Computed values

Task: estimate the SevenNet-l3i5+D3(BJ) (machine-learned potential) result for monoclinic NaAgO2 (No. 15).
Answer: V/N 15.1 Å^3/atom

Task: estimate the AM05 result for wurtzite AlAs (No. 186).
Answer: V/N 23.0 Å^3/atom
Measurements on AlAs (F-43m) find a volume of 22.67 Å³/atom (diffraction).

Task: estimate the PBEsol+D3 result for MgZn2O3 (I-4m2) (-1.5% biaxial strain in the (110) plane).
Answer: V/N 11.7 Å^3/atom

Q: What does DFT-PBEsol give for orthorhombic WTa3 (No. 65)?
A: The V/N is 17.1 Å^3/atom.

Task: estimate the DFT (LDA) result for cubic Ag7Sn (No. 225).
Answer: V/N 17.0 Å^3/atom

Q: What does DFT-r2SCAN give for orthorhombic PdSnBi2 (No. 65)?
A: The V/N is 27.3 Å^3/atom.

Task: estimate the PET-OMat-S (machine-learned potential) result for Pt2FePd5 (I4/mmm).
Answer: V/N 15.0 Å^3/atom

Q: What does DFT-HSE06 give for Ca2PdAu (Fm-3m) (+0.5% biaxial strain in the (110) plane)?
A: The V/N is 23.5 Å^3/atom.

Q: What does r2SCAN-L give for Mg6Se5O (P31m)?
A: The V/N is 22.8 Å^3/atom.

Task: estimate the DFT-r2SCAN result for hexagonal CoPd5 (No. 189).
Answer: V/N 14.5 Å^3/atom

Q: What does HSE03 give for orthorhombic HfW2N (No. 65)?
A: The V/N is 14.6 Å^3/atom.

Q: What does DFT-PBEsol give for tetragonal SrCl2 (No. 136)?
A: The V/N is 32.7 Å^3/atom.
Experimentally, SrCl2 (Fm-3m) has a volume of 28.30 Å³/atom (diffraction).

Task: estimate the DFT-r2SCAN result for ZnAlAsSe (R3m).
Answer: V/N 22.8 Å^3/atom

Task: estimate the r2SCAN+D3(BJ) result for monoclinic Cd4SnGeO8 (No. 12) (under biaxial strain of +1.5% in the (010) plane).
Answer: V/N 13.3 Å^3/atom

Q: What does DFT (LDA) give for tetragonal IrCuZnAl (No. 119)?
A: The V/N is 12.7 Å^3/atom.

Task: estimate the SevenNet-0 (machine-learned potential) result for trigonal HfTa3Ga2N2 (No. 156) (remark: doubtful: it relaxed to a cell whose proportions differ from the given one's by over 8%).
Answer: V/N 14.4 Å^3/atom